Computed values

| formula | space group | case | theory | V/N [Å³/atom] | expt. |
|---|---|---|---|---|---|
| NbMoCu₃Al₃ | Pm | - | PET-MAD-S 1.6 (machine-learned potential) | 14 | - |
| Ta3V | P2/m | -0.8% biaxial strain in the (001) plane | PET-OMAD-S (machine-learned potential) | 17 | - |
| LuSBr | Pmmn | - | rev-vdW-DF2 | 27 | - |
| GaAlN2 | P3m1 | - | r2SCAN | 11 | - |
| MoN | P6₃/mmc | -0.8% [112̄0] uniaxial strain | PBEsol | 10 | unstrained MoN (P63mc): volume = 10.01 Å³/atom (diffraction) |
| DyFe₉Pb₂ | P4/mbm | - | PBE | 15 | - |
| GeSi2O6 | C222 | -1% biaxial strain in the (100) plane | rigid-ion Morse (force field) | 15 | - |
| Na2CaH2Cl2 | P4/mmm | - | LDA | 21 | - |
| PtRuGeSi | P2₁ | - | PBE | 14 | - |
| ordered Sr₀.₅Ca₀.₅TiO₃ | Cmmm | - | r2SCAN | 12 | - |
| AuN₂ | Fmmm | - | r²SCAN+rVV10 | 15 | - |
| BeMnSbCl | Cm | - | rev-vdW-DF2 | 21 | - |
| LaPt5 | P6/mmm | - | MACE-MPA-0 (machine-learned potential) | 19 | volume = 18.42 Å³/atom (diffraction) |
| Sc₃In₂Ga₃ | P6̄m2 | -1% [0001] uniaxial strain | CHGNet 0.3.0 (machine-learned potential) | 21 | - |
| Mg₂Cd₂ZnHgTe₆ | P1 | - | PET-OMAD-S (machine-learned potential) | 33 | - |
| ordered Ga₀.₅In₀.₅As₀.₅Sb₀.₅ | P3m1 | ε_biax = -0.75% in the (0001) plane | PBE | 30 | - |
| diamond-cubic Ge | Fd-3m | - | PBE | 24 | volume = 22.63 Å³/atom (298 K, diffraction) |
| GaAl7N8 | P3m1 | - | PBE | 11 | - |
| SnSi7 | P-43m | - | PBEsol | 22 | - |
| ScAlO₃ | R3c | -3.6% [0001] uniaxial strain | SevenNet-l3i5+D3(BJ) (machine-learned potential) | 10 | unstrained ScAlO3 (Pnma): volume = 9.30 Å³/atom (293 K, diffraction) |
| matlockite-type NdOCl | - | - | MACE-MPA-0 (machine-learned potential) | 19 | volume = 18.25 Å³/atom (diffraction) |
| alpha-LiAlO₂ | - | -1% [0001] uniaxial strain | PBEsol | 8 | unstrained LiAlO2 (P41212): volume = 10.52 Å³/atom (diffraction) |
| K6NiO4 | P63mc | - | PBE+U | 19 | - |
| ordered AgInI₀.₅Cl₀.₅Br | P4mm | - | PET-OMat-S (machine-learned potential) | 38 | - |